CdNdPd (P-62m): calculated and measured properties

Lattice constant c: calculated: DFT (PBEsol) 4.062 Å | lab: 4.013 Å (powder X-ray diffraction)
Lattice constant a: calculated: DFT (PBEsol) 7.546 Å | lab: 7.648 Å (powder X-ray diffraction)